First-principles data

We ran PET-OMat-S (machine-learned potential) on NiScTi (P-62m) (remark: without LO-TO splitting) and found that its ω$_{max}$(Γ) is 278 cm^-1.
We ran PBEsol on La4Ge2SSe (Cmmm) and found that its Θ$_D$ (elastic) is 271.9 K.
When carbon bisulfide (CS$_2$) (Cmce) is calculated with LDA (remark: doubtful: it relaxed to a cell whose proportions differ from the given one's by over 8%), the harmonic average of the effective mass of holes over crystal directions is 0.904 m0.
When calcite-type indium(III) borate (R-3c) (uniaxial [1-100] strain of -2%) is calculated with LDA, the theoretical E$_g$ (direct) is 3.399 eV.
We ran optB88-vdW on ClF (P21/c) and found that its theoretical electronic band gap is 2.03 eV.
When Al$_6$SSe$_5$ (P3m1) (at p = 2 GPa) is calculated with rev-vdW-DF2, the average volume per atom is 23.1 Å^3/atom.
We ran MACE-MPA-0+D3(BJ) (machine-learned potential) on S$_2$Se$_2$Te$_2$W$_3$ (P3m1) (-1% biaxial strain parallel to (0001)) and found that its strain energy is 2.440 meV atom⁻¹ and its mean in-plane stress σ$_∥$ (positive = tensile) is -1.881 GPa.
When Pd$_2$Si$_2$U (I4/mmm) (+3.6% biaxial strain parallel to (001)) is calculated with MS1 (remark: doubtful: the cells may be in different spin or electronic states, so their differences needn't come from the stated change), the average volume per atom is 16.8 Å^3/atom. In experiments on unstrained Pd2Si2U (I4/mmm), the volume is 17.67 Å³/atom (diffraction).
We ran PET-MAD-S 1.6 (machine-learned potential) on Au$_2$CuPbTe$_4$ (I-42m) and found that its formation energy is -0.08 eV/atom.
We ran r2SCAN on ordered In$_{0.4}$Ga$_{0.6}$As$_{0.8}$Sb$_{0.2}$ (R3m) (in the unit cell of In$_2$Ga$_3$P$_4$Sb) and found that its mean nearest-neighbour distance is 2.452 angstrom and its average distance from the As site to its 4 nearest neighbors is 2.494 angstrom.
When BiGeNaTe$_3$ (P3m1) (uniaxial [0001] strain of -1%) is calculated with HSE06, the lattice parameter a is 4.368 angstrom, the unit-cell edge length c is 11.15 angstrom, the volumetric mass density is 6.198 g/cm3, the mean nearest-neighbour distance is 3.066 angstrom, the min. Ge–1NN distance is 2.901 angstrom and the maximum first-shell bond length around germanium is 3.180 angstrom.
We ran r2SCAN on MnBeSe2 (I-42d) (remark: not the ground state) and found that its formation energy is -0.89 eV/atom.
We ran r2SCAN on Cr$_2$V (P2$_1$/m) and found that its formation energy is 0.13 eV/atom.
When Cs$_2$FH$_5$Sn (I4mm) (in the unit cell of Rb$_2$SnH$_5$F) is calculated with PBEsol, the lowest photon energy hν with α ≥ 10 μm⁻¹ is 4.347 eV, the power reflection coefficient at 589 nm is 11.45 %, the refractive index n (λ = 589 nm) is 2.023, the k (589 nm) is 0.000, the refractive index n (λ = 193 nm) is 2.011 and the k (193 nm) is 1.237.
We ran PBEsol on CoMn$_2$O$_6$Ta (P1) and found that its formation energy is -1.78 eV/atom.
We ran LDA on AlAsHNa (P6$_3$mc) and found that its theoretical E$_g$ (direct) is 2.250 eV.